Computed values

HSE06 predicts that CoCa3C4 in C2/m has a volume of 15.3 Å³ per atom.

PET-OMat-S (machine-learned potential) predicts that SnCa6S8 in Fm-3m has an incompressibility of 50 GPa.

PET-MAD-S 1.6 (machine-learned potential) gives beryllium sulphide in P4_2/mnm (ε_biax = +3% in the (001) plane) a strain energy per atom of 14.46 meV per atom and an average in-plane stress (tensile positive) of 5.002 GPa.

HSE06 gives Au3Ag3O4 in R-3m a formation enthalpy of 0.16 eV/atom.

r2SCAN+D3(BJ) gives ZrTiN2 in P-3m1 a N(E) within ~0.2 eV of E_F of 0.336 states/eV per atom.

PBEsol predicts that CuCdLa2Si2 in P-6m2 (remark: doubtful: two programs disagree under PBEsol) has a free-carrier plasma energy in the c direction of 2.122 eV.

LDA predicts that InGaSTe in Pm has a computed VBM–CBM gap of 0.69 eV.

HSE06 gives L10 PdPt in P4/mmm a N(E) within ~0.2 eV of E_F of 1.141 states/eV per atom and a mean Fermi speed of 4.635 10⁵ m/s.

HISS gives La4Se3O4 in Amm2 (biaxially strained by -2.4% in the (010) plane, cell otherwise fixed) a computed VBM–CBM gap of 2.16 eV. Experiment gives unstrained La4Se3O4 (Amm2) an optical gap of 1.9 eV (roughly, at an unstated temperature, by diffuse reflectance).

HSE06 predicts that Au3RhTi4 in I4/mmm (remark: without LO-TO splitting) has a highest Γ-point phonon frequency of 284 1/cm.

PET-OMat-S (machine-learned potential) predicts that SrCaCdAsSb in Cmc21 has a formation enthalpy of -0.89 eV/atom.

r2SCAN gives SnIn2ZnO6 in R3 (+1.2% [0001] uniaxial strain) a mean lateral strain ε_lat of -0.278 %.

BLYP+D3 gives ordered K2S0.5Se0.5 in R-3m (remark: doubtful: it includes the strain energy of another functional's geometry) a formation enthalpy of -1.41 eV/atom.

r2SCAN gives CdN6 in C2 (P = 10 GPa) (remark: without LO-TO splitting) a highest Γ-point phonon frequency of 2227 1/cm.

HSE06 gives NaSbSe2 in R-3m (-1.5% biaxial strain in the (11-20) plane) a volume of 25.3 Å³ per atom.

PBEsol gives ordered Ga0.4Al0.6N in R3m (ε_biax = -3.6% in the (0001) plane) a lowest Γ-point phonon frequency excluding acoustic modes (imaginary reported as negative) of 91.48 1/cm, a mean phonon thermal conductivity κ_ph at a temperature of 300 K of 148.1 W/m-K, a lattice thermal conductivity perpendicular to the c axis at 300 K of 180.9 W/m-K and a direction-averaged lattice contribution to the thermal conductivity at 300 K with every element isotopically pure of 159.6 W/m-K.

r2SCAN predicts that ordered Ge0.5Si0.5O2 in Cmmm (P = 9 GPa) (remark: without LO-TO splitting) has a highest Γ-point phonon frequency of 946 1/cm.

PBEsol predicts that Mg4Na2Cs2SbAs3 in I4mm (ε_biax = -1.2% in the (001) plane) has a strain energy per atom of 1.540 meV per atom and an average in-plane stress (tensile positive) of -0.704 GPa.

PBEsol gives monoclinic AgCNS (P = 16 GPa) a lattice parameter along the a axis of 7.217 angstrom, a lattice parameter b of 7.329 angstrom, a lattice constant c of 7.767 angstrom, a density of 5.376 g cm⁻³, a mean nearest-neighbour (NN) spacing of 1.508 angstrom and a shortest C–X distance (X in the first shell) of 1.168 angstrom. When AgCNS (C2/c) is measured, a = 8.774, b = 7.972, c = 8.182 Å (X-ray diffraction, on the paper's own axes). When AgCNS (C2/c) at ambient pressure is measured, the density is 3.746 g/cm³.

HISS predicts that Sr2Sc2O5 in C2/m has a computed VBM–CBM gap of 6.05 eV.

PBEsol gives CaPdGa2Ge in I4mm a N(E) within ~0.2 eV of E_F of 0.332 states/eV per atom, a G_H of 30.19 GPa, a polycrystalline Young's modulus (Hill) of 80.36 GPa, an elastic constant C11 of 111.9 GPa, an elastic constant C12 of 38.89 GPa and an elastic constant C13 of 76.03 GPa.

MGGAC gives Ga5NP4 in I-4 a harmonic mean of the directional hole effective masses of 0.355 m_e.

r2SCAN gives FeAuF6 in R-3 a volume of 13.6 Å³ per atom.

OFR2 predicts that Al4YSr in F-43m has a N(E) within ~0.2 eV of E_F of 0.570 states/eV per atom.